Calculated properties

compound, symmetry, system, method, result, measured
cubic BaF2, Fm-3m, -, DFT (PBEsol), bulk modulus B 63 GPa, "bulk modulus 56.82 GPa (298 K, isothermal)"
cubic CaPb3, Pm-3m, -, DFT (PBEsol), DOS within ~0.2 eV of EF 0.375 states/eV per atom; Hill-averaged shear modulus GH 19.05 GPa; E_Hill 49.95 GPa; elastic stiffness coefficient c11 62.41 GPa; elastic stiffness coefficient c12 34.74 GPa; elastic stiffness coefficient c44 23.61 GPa, -
β′-AgCd, -, pressure: 6 GPa, DFT (PBEsol), lattice parameter a 3.249 Å; mass per unit volume 10.67 g/cc; mean NN distance 2.813 Å; smallest first-neighbour distance of silver 2.813 Å; maximum first-shell bond length around silver 2.813 Å; (V − V0)/V0 -5.182 %, "AgCd (β, CsCl type, Pm-3m) at ambient pressure: a = 3.332 Å"
sphalerite (ZnS), -, -, Stillinger-Weber (force field), atomic volume 19.7 Å³/atom, volume 19.78 Å³/atom (diffraction)
alpha-LiAlO2, R-3m, -, r2SCAN+D4, theoretical band gap Eg 7.43 eV, -
tetragonal WGeSi, I4mm, -, PBE+rVV10L, E_f -0.14 eV/atom, -
rhombohedral ZnSiN2, R3m, (0001)-plane biaxial strain: -1.5%, r2SCAN+D4, CBM effective mass 0.27 m₀, -
niningerite (MgS), -, uniaxial [110] strain of -1.5%, HSE06@PBE, theoretical band gap Eg 3.83 eV, -